Calculations on Sr$_{5}$SnSb$_{2}$ (space group Cmcm, orthorhombic) with HSEsol yield a magnetic moment of 0.00 μB/atom.
With DFT-HSE06, we obtain for BiAsO4 (space group I41/a) a calculated bandgap of 4.38 eV.
Calculations on ZnBeSe2 (space group Pmn21) with DFT-r2SCAN yield a formation enthalpy of -0.87 eV/atom.
With r2SCAN+rVV10, we obtain for Sr$_{5}$Te$_{2}$S$_{3}$ (space group R$\bar{3}$m, rhombohedral) a G-modulus of 30 GPa and a Young modulus of 74 GPa.
Calculations on Na$_{2}$PdBr$_{2}$Cl$_{2}$ (space group Cmce, orthorhombic) with G0W0 with spin-orbit coupling yield a calculated bandgap of 2.08 eV.
With r2SCAN+D4, we obtain for BiSb$_{2}$As (space group R3m, rhombohedral) a magnetic moment of 0.00 μB/atom.
With DFT-r2SCAN, we obtain for BaLaNd$_{2}$Au$_{3}$ (space group Cmcm, orthorhombic) (remark: 4f moments left out) a magnetic moment of 0.00 μB/atom.
In experiments on K2YF5 (Pnma), the volume is 16.20 Å³/atom (293 K, diffraction). Calculations on K2YF5 (space group Cmcm) with a learned potential, on a structure that the potential relaxed and DFT didn't yield a volume of the MLFF-optimized structure without DFT optimization of 16.30 A^3/atom, a MLIP formation energy (MLIP-relaxed structure, no DFT relaxation) of -3.658 eV/atom and a ML-potential decomposition energy (negative if stable, structure relaxed by the potential and not by DFT) of 116 meV per atom.